At the PBE level, Ga₄PAs₃ in I4̄2m, #121 shows a hole effective mass m_h* harmonically averaged over directions of 0.080 mₑ.

According to PBE, Ba3Ti2SnO9 in Cmmm (+3.38% shear strain between [010] and [100]) (remark: doubtful) has a hole effective mass m_h* harmonically averaged over directions of 1.259 mₑ.

According to LDA, YGaAl₂N₄ in P4̄2m, #111 has a hole effective mass m_h* harmonically averaged over directions of 1.592 mₑ.

According to PBEsol, AgLi2F3 in Immm (at 4.5 GPa) has a hole effective mass m_h* harmonically averaged over directions of 1.324 mₑ.

According to r2SCAN, ZnS in P63mc (+1.6% biaxial strain in the (0001) plane) has a hole effective mass m_h* harmonically averaged over directions of 0.436 mₑ, a ΔE vs. the undeformed cell of 4.904 meV per atom and an average in-plane stress (tensile positive) of 2.592 GPa. Experimentally, unstrained ZnS (phase not stated) has a hole mass of 0.58 m_e.

At the PBEsol level, corundum-type In₂O₃ in R3̄c, #167 (remark: doubtful) shows a hole effective mass m_h* harmonically averaged over directions of 1.624 mₑ.

At the PBEsol level, Cd₃ZnS₄ in Pm, #6 (+0.5% biaxial strain in the (001) plane) shows a hole effective mass m_h* harmonically averaged over directions of 0.319 mₑ, a ΔE vs. the undeformed cell of 0.279 meV per atom and an average in-plane stress (tensile positive) of 0.543 GPa.

According to LDA, Pb₂HfSnO₆ in P4/m, #83 has a hole effective mass m_h* harmonically averaged over directions of 0.522 mₑ.

According to rSCAN, γ-P₃N₅ in Imm2, #44 (-3.6% biaxial strain in the (001) plane, other dimensions held) has a hole effective mass m_h* harmonically averaged over directions of 0.986 mₑ, a ΔE vs. the undeformed cell of 51.37 meV per atom and an average in-plane stress (tensile positive) of -25.90 GPa.

At the PBEsol level, SiGe₃C₄ in P4̄3m, #215 (+2% uniaxial strain along [001], other dimensions held) shows a hole effective mass m_h* harmonically averaged over directions of 0.468 mₑ, a ΔE vs. the undeformed cell of 4.620 meV per atom and a σ (uniaxial, tension positive) of 6.726 GPa.

According to LDA, GaAl₂P₃ in P3m1, #156 (-1.5% biaxial strain in the (11-20) plane) has a hole effective mass m_h* harmonically averaged over directions of 0.283 mₑ.

According to PBEsol, W₂MoO₉ in Cmmm, #65 (-2% biaxial strain in the (001) plane) (remark: doubtful: the gap is so narrow that the bands may be inverted) has a hole effective mass m_h* harmonically averaged over directions of 1.844 mₑ.

At the revPBE+D3(BJ) level, rock-salt LiCl in Fm3̄m, #225 (at 4.5 GPa) shows a hole effective mass m_h* harmonically averaged over directions of 1.175 mₑ.

According to PBEsol, Pb₃SnTi₂O₉ in P4mm, #99 has a hole effective mass m_h* harmonically averaged over directions of 0.574 mₑ.

According to PBEsol, Ti₄PdPt₃Sn₄ in P4̄3m, #215 has a hole effective mass m_h* harmonically averaged over directions of 0.778 mₑ.

According to PBE+D3(BJ), Cd₂SeS in P4̄m2, #115 (-1% uniaxial strain along [100]) has a hole effective mass m_h* harmonically averaged over directions of 0.217 mₑ.

At the PBE level, Pb2SnTiO6 in Fm-3m (-0.75% biaxial strain in the (001) plane) shows a hole effective mass m_h* harmonically averaged over directions of 0.483 mₑ.

At the WC level, Li4Ti2SiGeO10 in P-4m2 shows a hole effective mass m_h* harmonically averaged over directions of 1.513 mₑ.

According to PBEsol+D3(BJ), SnSiGe₂O₈ in P2/m, #10 (+1.12% shear strain between [001] and [010]) (remark: doubtful: the differences between the cells may be largely numerical noise or rounding) has a hole effective mass m_h* harmonically averaged over directions of 1.439 mₑ.

According to PBEsol, SnGe5Te6 in Pm (remark: doubtful: the gap is so narrow that the bands may be inverted) has a hole effective mass m_h* harmonically averaged over directions of 0.069 mₑ.

At the MS2 level, ilmenite-type MgSnO3 in R-3 shows a hole effective mass m_h* harmonically averaged over directions of 1.783 mₑ.

According to LAK, BaO₂ in Pnma, #62 (at 1.5 GPa) (remark: doubtful) has a hole effective mass m_h* harmonically averaged over directions of 2.532 mₑ.

According to PBE+D3(BJ), AlB₃N₄ in Imm2, #44 (at 0.5 GPa) (remark: doubtful) has a hole effective mass m_h* harmonically averaged over directions of 1.125 mₑ.

At the PBEsol level, ZrGeO4 in R-3m (remark: doubtful) shows a hole effective mass m_h* harmonically averaged over directions of 2.470 mₑ.

According to r2SCAN+rVV10, PbMgS2 in P3m1 has a hole effective mass m_h* harmonically averaged over directions of 0.640 mₑ.

According to rev-vdW-DF2, ScGeBi3S7 in P3m1 has a hole effective mass m_h* harmonically averaged over directions of 0.696 mₑ.

According to PBE, SnGe₃Te₄ in R3̄m, #166 has a hole effective mass m_h* harmonically averaged over directions of 0.033 mₑ, a Voigt–Reuss–Hill shear modulus of 37.00 GPa, an E_Hill of 87.51 GPa, an elastic modulus C11 of 92.50 GPa and an elastic modulus C12 of 15.14 GPa. When SnGe3Te4 (alloy, R3m) is measured, the shear modulus is 16.5 GPa (resonant ultrasound spectroscopy at room temperature) and the Young's modulus is 42.9 GPa (resonant ultrasound spectroscopy at room temperature).

At the LDA level, an atomically thin sheet of GeBiInS₄ shows a hole effective mass m_h* harmonically averaged over directions of 0.649 mₑ.

According to PBEsol+D3(BJ), Mg₅ZnO₆ in Cmmm, #65 has a hole effective mass m_h* harmonically averaged over directions of 0.819 mₑ.

According to GLLB-SC, SnGe₃O₈ in Immm, #71 (+1.6% uniaxial strain along [010]) has a hole effective mass m_h* harmonically averaged over directions of 1.561 mₑ.

According to WC, ScCu₂InO₄ in P3̄m1, #164 (remark: doubtful) has a hole effective mass m_h* harmonically averaged over directions of 1.179 mₑ.

According to LAK, AlB₅N₆ in Amm2, #38 (at 1.5 GPa) (remark: doubtful) has a hole effective mass m_h* harmonically averaged over directions of 1.145 mₑ.